DFT results

## 27R-SiC, [1-100] axis strained uniaxially by -1.6%
PET-OMat-S (machine-learned potential) results
volume: 10.4 Å³/atom
experiment: unstrained SiC (27-layer polytype, R3m): volume 10.34 Å³/atom (diffraction)

## orthorhombic BN (No. 42), [010] axis strained uniaxially by -1%
rev-vdW-DF2 results
hole mass (harmonic mean over directions): 0.922 m_e
energy relative to the unstrained cell: 0.155 meV/atom
uniaxial stress, positive in tension: -0.366 GPa

## MoS2, two-dimensional structure
DFT (PBE) results
remark: without LO-TO splitting
highest zone-center phonon: 459 cm-1

## TiW3CN3 (P3m1)
PET-OMat-S (machine-learned potential) results
lowest optical phonon at the zone centre (negative if imaginary): 76.52 cm⁻¹

## rhombohedral ReTe2 (No. 160)
rev-vdW-DF2 results
remark: doubtful
formation energy: 0.21 eV/atom

## hexagonal AlInO3 (No. 194)
RPBE results
volume: 11.5 Å³/atom

## tetragonal PbMnF6 (No. 123)
PBE+D3(BJ) results
formation energy: -2.15 eV/atom

## orthorhombic CoMn2 (No. 69)
DFT (PBEsol) results
volume: 10.6 Å³/atom

## B2 PbSe
rev-vdW-DF2 results
density of states within about 0.2 eV of the Fermi level: 0.397 states/eV per atom
mean Fermi velocity: 4.767 10⁵ m/s
energy relative to the Cmcm structure: 161.9 meV/atom

## trigonal VTa2C3 (No. 164), [0001] axis strained uniaxially by -2.4%
DFT (PBE) results
mean transverse strain: 0.672 %

## SnGe3Se4, sheet, -1.6% biaxial strain in its plane
DFT (PBE) results
hole mass (harmonic mean over directions): 0.158 m_e
energy relative to the unstrained cell: 4.037 meV/atom
mean in-plane stress, positive in tension: -0.912 N/m

## Mo (Im-3m), -0.75% biaxial strain in the (001) plane
PW91 results
calculated band gap: 0.00 eV
experiment: unstrained Mo (Im-3m): band gap 0 eV (a metal, no gap)

## SiGe (C2/c)
MACE-MPA-0 (machine-learned potential) results
volume: 21.7 Å³/atom

## tetragonal Cr2Nb2CN (No. 99), [100] axis strained uniaxially by -1.5%
DFT (LDA) results
density of states within about 0.2 eV of the Fermi level: 0.404 states/eV per atom
energy relative to the unstrained cell: 3.492 meV/atom
uniaxial stress, positive in tension: -6.765 GPa

## ZrTiSi2 (Cmmm)
LAK results
formation energy: -0.40 eV/atom

## orthorhombic Zr2SrBaO6 (No. 25), under biaxial strain of -1.5% in the (001) plane
MACE-MPA-0 (machine-learned potential) results
energy relative to the unstrained cell: 6.463 meV/atom
mean in-plane stress, positive in tension: -4.484 GPa

## rhombohedral CoMnV2P2 (No. 160)
PBE+U results
remark: doubtful
electron effective mass: 0.57 m_e

## trigonal Te (P3221), -1.5% uniaxial strain along [1-100]
DFT (LDA) results
remark: without LO-TO splitting
highest zone-center phonon: 124 cm-1
experiment: unstrained Te (P3121): highest zone-centre phonon 141.2 cm⁻¹ (powder, Raman)

## WZ GaAs, +3.6% [0001] uniaxial strain, lateral dimensions fixed
MS2 results
remark: without LO-TO splitting
highest zone-center phonon: 266 cm-1
experiment: GaAs (P63mc): highest zone-centre phonon 267 cm⁻¹ (nanostructure, Raman scattering at room temperature)

## cubic Ag3CuCl4 (No. 215)
B3LYP results
calculated smallest direct gap: 2.041 eV

## rhombohedral ordered Sc0.8Al0.2N (No. 166), under biaxial strain of -1.2% in the (0001) plane
DFT (PBE) results
volume: 10.7 Å³/atom

## tetragonal CuSe (No. 131)
DFT (PBEsol) results
volume: 20.8 Å³/atom
experiment: CuSe (P63/mmc): volume 19.31 Å³/atom (diffraction)

## trigonal Sc2Ge2Te5 (No. 164), under biaxial strain of +1.6% in the (0001) plane
hybrid DFT (HSE06) results
calculated band gap: 1.05 eV

## trigonal ordered Bi2Se0.75S0.25 (No. 156), [0001] axis strained uniaxially by +0.8%
PET-OMAD-S (machine-learned potential) results
volume: 29.8 Å³/atom

## cubic ordered Si0.375Ge0.625 (No. 215), +1% (001) biaxial strain, out-of-plane dimension fixed
DFT (PBE) results
energy relative to the unstrained cell: 2.382 meV/atom
mean in-plane stress, positive in tension: 1.651 GPa

## CrSnTe3, two-dimensional structure
DFT (PBEsol) results
mean distance to the nearest neighbour: 2.737 Å
height between the outermost atoms: 3.429 Å
lattice constant a: 6.961 Å
mean distance from the Sn site to its 4 nearest neighbours: 2.775 Å

## monoclinic ReSnTe4 (No. 10)
DFT (PBEsol) results
density of states within about 0.2 eV of the Fermi level: 0.438 states/eV per atom

## orthorhombic LiC (No. 71), under biaxial strain of +2% in the (001) plane
DFT (PBE) results
energy relative to the unstrained cell: 3.487 meV/atom
mean in-plane stress, positive in tension: 2.302 GPa

## trigonal ordered Ga0.5Al0.5N (No. 156), +2% (11-20) biaxial strain, out-of-plane dimension fixed
PBE+D3 results
energy relative to the unstrained cell: 11.47 meV/atom
mean in-plane stress, positive in tension: 8.383 GPa

## Sc3InYN5 (I4mm)
PET-OMAD-S (machine-learned potential) results
lowest optical phonon at the zone centre (negative if imaginary): 103.1 cm⁻¹

## trigonal ordered InAs0.5Sb0.5 (No. 156), at p = 3 GPa
AM05 results
lowest optical phonon at the zone centre (negative if imaginary): 25.89 cm⁻¹

## orthorhombic ordered Ge0.5Si0.5O2 (No. 65), [100] axis strained uniaxially by +2.4%
rigid-ion Morse (force field) results
energy relative to the unstrained cell: 5.099 meV/atom
uniaxial stress, positive in tension: 7.476 GPa